First-principles data

With r2SCAN meta-GGA, we obtain for GaIn3P3Sb in R3m (-0.5% biaxial strain in the (0001) plane) an elastic strain energy of 0.549 meV/atom and an average in-plane stress (tensile positive) of -0.669 GPa.
Calculations on Ca3O4Pb in C2/m with MACE-MPA-0 (machine-learned potential) yield a formation energy per atom of -2.6 eV/atom.
With r2SCAN meta-GGA, we obtain for AlO4Ta in Cmmm a calculated energy band gap of 2.4 eV.
With DFT (PBEsol), we obtain for HgS in P6_3mc (+1% uniaxial strain along [11-20]) a cell volume per atom of 26 Å³ per atom. In the lab, unstrained HgS (F-43m) shows a volume of 25.05 Å³/atom (diffraction).